DFT results

1. Cs4TlCl6 in P4/mnc: r2SCAN+rVV10 mean atomic volume 35.4 Å³ per atom
2. ZrAgNSe in Pmn2_1: r²SCAN crystal density 6.44 g/cm³, signed distance to the hull of all other phases (positive above) 51 meV per atom, cohesive energy per atom 5.15 eV atom⁻¹
3. AuPd6CoSe4S4 in P-4: GGA-PBEsol bulk modulus B 115 GPa
4. MgMn2O4 in I41/amd: r2SCAN+U largest atom-resolved magnetic moment 3.33 μB, magnetization 0.00 T, energetic preference for ferromagnetism over the lowest-lying alternative ordering -46 meV per magnetic atom [experiment: MgMn2O4 (phase not stated): saturation moment per atom = 0.029 μB (4.2 K, approximate)]
5. Ag2Al in Immm, no spin: r²SCAN crystal density 8.21 g/cm³, cohesive energy per atom 3.15 eV atom⁻¹, density of states at the Fermi level 0.211 per eV per atom [experiment: Ag2Al (Mg type (hP2), P63/mmc): density = 8.12 g/cm³]
6. Mn3Cu2Se4 in Pna2_1: r²SCAN net magnetic moment μ 0.00 μ_B/atom
7. FeCoNiCuO4 in P2_1/m: r2SCAN+U ΔEf -1.23 eV atom⁻¹
8. copper antimony diselenide (CuSbSe2) in Pm: r2SCAN+rVV10 ΔEf -0.17 eV atom⁻¹ [experiment: CuSbSe2 (Pnma): formation enthalpy = -98.5 kJ/mol (298 K, EMF)]
9. LiV4Co2B12 in Immm: r²SCAN crystal density 5.18 g/cm³, cohesive energy per atom 6.07 eV atom⁻¹, density of states at the Fermi level 0.311 per eV per atom
10. bismuth trioxide (Bi2O3) in Pc: r²SCAN net magnetic moment μ 0.00 μ_B/atom
11. Al4Nb2Y in I4/mmm: r²SCAN bulk modulus B 120 GPa
12. CuFeC in P2_1/m: r²SCAN largest atom-resolved magnetic moment 2.82 μB, spin polarization ratio at the Fermi energy (absolute value) 48 %
13. Be26Si3P16 in C222: r²SCAN bulk modulus B 95 GPa
14. Cu2C in Cmmm: r²SCAN crystal density 6.96 g/cm³, signed distance to the hull of all other phases (positive above) 532 meV per atom, cohesive energy per atom 4.60 eV atom⁻¹, density of states at the Fermi level 0.17 per eV per atom
15. LaTh3Co2C4H2 in C2: r²SCAN (remark: the magnetic order is undecided) largest atom-resolved magnetic moment 1.70 μB, magnetization 0.06 T, spin polarization ratio at the Fermi energy (absolute value) 17 %, energetic preference for ferromagnetism over the lowest-lying alternative ordering -80 meV per magnetic atom
16. MoHf2MnN2 in P4mm: r²SCAN shear modulus G 125 GPa, Young's modulus E 310 GPa
17. AlFe2Lu3Si2 in Cmcm: r²SCAN crystal density 8.20 g/cm³, cohesive energy per atom 4.89 eV atom⁻¹, density of states at the Fermi level 0.603 per eV per atom
18. Bi3RhCa3 in C2/m: r2SCAN+rVV10 crystal density 6.62 g/cm³, signed distance to the hull of all other phases (positive above) 85 meV per atom, cohesive energy per atom 3.63 eV atom⁻¹, density of states at the Fermi level 0.43 per eV per atom
19. TiFeMn3N4 in Cmm2: r²SCAN crystal density 5.17 g/cm³, signed distance to the hull of all other phases (positive above) 283 meV per atom, cohesive energy per atom 4.79 eV atom⁻¹
20. Te2S3 in C2: r2SCAN+rVV10 crystal density 4.10 g/cm³, signed distance to the hull of all other phases (positive above) 70 meV per atom, cohesive energy per atom 2.78 eV atom⁻¹
21. AlAsO4 in P3121: r²SCAN mean atomic volume 13.8 Å³ per atom [experiment: volume = 13.68 Å³/atom (diffraction)]
22. BiScIrO6 in P42nm: r2SCAN+rVV10 largest atom-resolved magnetic moment 0.51 μB, magnetization 0.00 T, spin polarization ratio at the Fermi energy (absolute value) 0.00 %, energetic preference for ferromagnetism over the lowest-lying alternative ordering -9 meV per magnetic atom
23. ReGaI6 in P-1: r2SCAN+rVV10 ΔEf -0.24 eV atom⁻¹
24. Ti13Sc10N27 in C2/m: GGA-PBEsol crystal density 4.46 g/cm³, signed distance to the hull of all other phases (positive above) 116 meV per atom, density of states at the Fermi level 0.14 per eV per atom